{"compound": "zincblende gallium nitride", "space_group": "F-43m", "method": "r²SCAN+rVV10", "remark": "without LO-TO splitting", "highest zone-center phonon [cm⁻¹]": 552, "experiment": "highest zone-centre phonon 552 cm⁻¹"}
{"compound": "AsCNb2 MAX phase", "space_group": "P63/mmc", "method": "HSEsol", "remark": "without LO-TO splitting", "highest zone-center phonon [cm⁻¹]": 646}
{"compound": "chalcopyrite cadmium silicon phosphide", "method": "r²SCAN+D3", "remark": "without LO-TO splitting", "highest zone-center phonon [cm⁻¹]": 488}
{"compound": "γ-copper(I) bromide", "method": "r²SCAN+rVV10", "remark": "without LO-TO splitting", "highest zone-center phonon [cm⁻¹]": 141, "experiment": "highest zone-centre phonon 135 cm⁻¹ (77 K, inelastic neutron scattering)"}
{"compound": "rocksalt barium oxide", "method": "revPBE", "remark": "without LO-TO splitting", "highest zone-center phonon [cm⁻¹]": 55, "experiment": "highest zone-centre phonon 146 cm⁻¹ (infrared TO mode)"}
{"compound": "tetragonal terbium phosphate", "method": "r²SCAN+D3", "remark": "without LO-TO splitting", "highest zone-center phonon [cm⁻¹]": 1062, "experiment": "highest zone-centre phonon 1048 cm⁻¹ (295 K, micro-Raman)"}
{"compound": "LaVO4", "space_group": "P21/c", "method": "revPBE+D3", "remark": "without LO-TO splitting", "highest zone-center phonon [cm⁻¹]": 874, "experiment": "highest zone-centre phonon 882 cm⁻¹ (single crystal, polarized Raman)"}
{"compound": "cubic calcium fluoride", "method": "AM05", "remark": "without LO-TO splitting", "highest zone-center phonon [cm⁻¹]": 311, "experiment": "highest zone-centre phonon 320 cm⁻¹ (fluorite, Raman spectroscopy)"}
{"compound": "stannite-type CZTSe", "method": "rVV10", "remark": "without LO-TO splitting", "highest zone-center phonon [cm⁻¹]": 208, "experiment": "Cu2ZnSnSe4 (I-4): highest zone-centre phonon 236 cm⁻¹ (powder, Raman)"}
{"compound": "geikielite (magnesium titanate)", "space_group": "R-3", "method": "LAK", "remark": "without LO-TO splitting", "highest zone-center phonon [cm⁻¹]": 715, "experiment": "highest zone-centre phonon 714 cm⁻¹ (powder, 293 K, Raman spectroscopy)"}
{"compound": "c-zirconia", "method": "revTPSS", "remark": "without LO-TO splitting", "highest zone-center phonon [cm⁻¹]": 562, "experiment": "ZrO2 (monoclinic, P21/c): highest zone-centre phonon 757 cm⁻¹ (highest Raman-active mode, Raman spectroscopy)"}
{"compound": "Nd2Zr2O7", "space_group": "Fd-3m", "method": "SCAN", "remark": "without LO-TO splitting", "highest zone-center phonon [cm⁻¹]": 756}
{"compound": "α-germanium", "method": "PET-MAD, harmonic, on a structure that the potential relaxed and DFT didn't", "remark": "without LO-TO splitting", "highest zone-center phonon [cm⁻¹]": 286, "experiment": "highest zone-centre phonon 300.7 cm⁻¹ (diamond, single crystal, 298 K, Raman scattering)"}
{"compound": "covellite copper(II) sulfide", "space_group": "P63/mmc", "method": "revPBE", "remark": "without LO-TO splitting", "highest zone-center phonon [cm⁻¹]": 421, "experiment": "CuS (P63/mmc): highest zone-centre phonon 475 cm⁻¹ (film, Raman spectroscopy)"}
{"compound": "ilmenite cobalt titanate", "method": "vdW-DF-cx", "remark": "without LO-TO splitting", "highest zone-center phonon [cm⁻¹]": 649, "experiment": "highest zone-centre phonon 693 cm⁻¹ (ilmenite, single crystal, 300 K, polarized Raman scattering)"}
{"compound": "rock-salt PbTe", "space_group": "Fm-3m", "method": "revPBE+D3", "remark": "without LO-TO splitting", "highest zone-center phonon [cm⁻¹]": 54, "experiment": "highest zone-centre phonon 31.69 cm⁻¹ (300 K, zone-centre TO phonon)"}
{"compound": "cubic indium arsenide", "space_group": "F-43m", "method": "optB88-vdW", "remark": "without LO-TO splitting", "highest zone-center phonon [cm⁻¹]": 201, "experiment": "highest zone-centre phonon 215 cm⁻¹ (polycrystal, far-infrared reflectivity)"}
{"compound": "orthorhombic YFeO3", "space_group": "Pnma", "method": "r²SCAN0", "remark": "without LO-TO splitting", "highest zone-center phonon [cm⁻¹]": 698}
{"compound": "zincblende mercury selenide", "space_group": "F-43m", "method": "r²SCAN+D3", "remark": "without LO-TO splitting", "highest zone-center phonon [cm⁻¹]": 121, "experiment": "highest zone-centre phonon 133 cm⁻¹ (90 K, Raman scattering)"}
{"compound": "antimonselite (antimony selenide)", "method": "MS2", "remark": "without LO-TO splitting", "highest zone-center phonon [cm⁻¹]": 228, "experiment": "highest zone-centre phonon 213.3 cm⁻¹ (orthorhombic Pbnm, single crystal, Raman spectroscopy)"}
{"compound": "Ti2AlC MAX phase", "space_group": "P63/mmc", "method": "revTPSS", "remark": "without LO-TO splitting", "highest zone-center phonon [cm⁻¹]": 662}
{"compound": "bismuth telluroiodide", "space_group": "P3m1", "method": "r²SCANh", "remark": "without LO-TO splitting", "highest zone-center phonon [cm⁻¹]": 153, "experiment": "highest zone-centre phonon 150 cm⁻¹ (trigonal layered ambient-pressure phase, single crystal, polarised Raman spectroscopy)"}
{"compound": "β-MnS", "space_group": "F-43m", "method": "DFT (r2SCAN)", "remark": "without LO-TO splitting", "highest zone-center phonon [cm⁻¹]": 286, "experiment": "MnS (rock salt, Fm-3m): highest zone-centre phonon 185 cm⁻¹ (infrared reflectance)"}
{"compound": "mcconnellite (cuprous chromite)", "method": "HSEsol", "remark": "without LO-TO splitting", "highest zone-center phonon [cm⁻¹]": 734, "experiment": "highest zone-centre phonon 702.7 cm⁻¹ (3-layer polytype, powder, Raman)"}
{"compound": "WTe2", "space_group": "Pmn21", "method": "SCAN", "remark": "without LO-TO splitting", "highest zone-center phonon [cm⁻¹]": 242}
{"compound": "rocksalt europium telluride", "space_group": "Fm-3m", "method": "DFT-LDA", "remark": "without LO-TO splitting", "highest zone-center phonon [cm⁻¹]": 131, "experiment": "EuTe (Fm-3m): highest zone-centre phonon 109.5 cm⁻¹ (film, 5 K, far-infrared transmission)"}
{"compound": "1T-titanium diselenide", "space_group": "P-3m1", "method": "LAK", "remark": "without LO-TO splitting", "highest zone-center phonon [cm⁻¹]": 297}
{"compound": "frankdicksonite (barium fluoride)", "method": "revPBE+D3", "remark": "without LO-TO splitting", "highest zone-center phonon [cm⁻¹]": 231, "experiment": "highest zone-centre phonon 240.9 cm⁻¹ (fluorite, single crystal, 300 K, Raman spectroscopy)"}
{"compound": "holmium phosphate", "space_group": "I41/amd", "method": "optB88-vdW", "remark": "without LO-TO splitting", "highest zone-center phonon [cm⁻¹]": 1021, "experiment": "highest zone-centre phonon 1057 cm⁻¹ (Raman)"}
{"compound": "manganese bismuth telluride", "space_group": "R-3m", "method": "SCAN", "remark": "without LO-TO splitting", "highest zone-center phonon [cm⁻¹]": 149}
{"compound": "Be", "space_group": "P63/mmc", "method": "DFT (r2SCAN)", "remark": "without LO-TO splitting", "highest zone-center phonon [cm⁻¹]": 710}
{"compound": "chalcopyrite copper iron sulfide", "method": "r²SCAN+rVV10", "remark": "without LO-TO splitting", "highest zone-center phonon [cm⁻¹]": 368}